At the evGW0@r2SCAN level, monoclinic GeIBr₂ in C2/m (at a pressure of 1 GPa) shows a calculated direct band gap of 4.810 eV.
At the DFT (LDA) level, 3C-SiC shows a volume per atom of 10.2 Å3/atom. Experimentally, SiC (F-43m) has a volume of 10.35 Å³/atom (diffraction).
According to B1WC, tetragonal Na₂AgPS₄ in I4̄ has a calculated band gap of 2.83 eV.
At the r2SCAN-L level, tetragonal HfNi₆As in P4/mmm shows a calculated band gap of 0.00 eV.
According to LC-ωPBE, tetragonal H₄Pb₂CuO₄I₂ in P4mm has a calculated band gap of 7.35 eV.
At the SevenNet-0 (machine-learned potential) level, Mg4ZrAg5 in P4/mmm (+1% biaxial strain in the (110) plane) shows an energy relative to the unstrained structure of 0.910 meV per atom and a half-trace of the in-plane stress tensor (compression negative) of 0.751 GPa.
According to mBEEF, rhombohedral MgGdPd₄In₂ in R3̄m has a net spin moment of 0.90 μB per atom.
At the DFT-HSE06 level, tetragonal CaPt₂ZnSi in P4/nmm shows a volume per atom of 18.0 Å3/atom.
At the r2SCAN+D3(BJ) level, trigonal ZrMo₂S₈ in P3̄m1 shows a formation enthalpy of -0.67 eV per atom.
At the r2SCAN-L level, cubic Ti₇Co in Im3̄m shows a DOS within ~0.2 eV of E_F of 1.906 states/eV per atom.
According to PET-MAD-S 1.6 (machine-learned potential), cubic InAt in Fm3̄m has a C11 of 45.09 GPa, a C12 of 6.35 GPa and a C44 of -1.28 GPa.
According to SevenNet-l3i5 (machine-learned potential), rhombohedral Ti₂WCo₆Ni₃ in R3m has a G_VRH of 64.05 GPa, a VRH-averaged elastic modulus E of 173.7 GPa, a C11 of 293.9 GPa, a C12 of 165.3 GPa, a C13 of 137.5 GPa and a C33 of 339.5 GPa.